- NaZnGaN2 (sodium zinc gallium nitride) (#156), temperature: 300: r²SCAN largest eigenvalue of κ_lat (r2SCAN, phonon BTE, T = 300 K) 11.31 W m-1 K-1, lowest directional κL at 300 K (r2SCAN) 4.10 W m-1 K-1, ratio of the largest to the smallest principal lattice thermal conductivity at 300 K calculated with r2SCAN 2.8, average lattice thermal conductivity κL at 300 K without isotope scattering (Boltzmann transport equation, r2SCAN) 9.06 W m-1 K-1, mean relative phonon linewidth at 300 K (r2SCAN) 1.6 %, τ_4ph⁻¹/τ_tot⁻¹ for heat-carrying modes (r2SCAN-BTE, T = 300 K) 11 %
- CoTeSeCl (#12): r2SCAN+rVV10 theoretical density 5.73 g/cm³, energy above the convex hull of competing phases 61 meV per atom, cohesive energy Ec 3.36 eV per atom, N(EF) 0.50 per eV per atom
- SrCaInN (P4/nmm): r2SCAN+rVV10 calculated Eg 0.00 eV
- Ge3(PO4)Cl3 (#146): r2SCAN+rVV10 atomic volume 20.8 Å³ per atom
- YBiTe2 (Cmcm): vdW-DF-cx theoretical density 7.72 g/cm³, energy above the convex hull of competing phases 66 meV per atom, N(EF) 0.31 per eV per atom
- ζ-vanadium pentoxide: r²SCAN (remark: without LO-TO splitting) top zone-centre optical mode 1128 1/cm [expt.: V2O5 (Pmmn): highest zone-centre phonon = 992 cm⁻¹ (Raman spectroscopy)]
- Li-Pd compound LiPd (#187): GGA-PBEsol ρph(300 K) along the most conductive axis 2.73 μΩ-cm, resistivity anisotropy ρ_max/ρ_min 3.52, resistivity of a square wire of width 8 nm at 300 K 7.8 μΩ-cm
- KTlO2 (potassium thallium oxide) (#166): r²SCAN calculated Eg 1.30 eV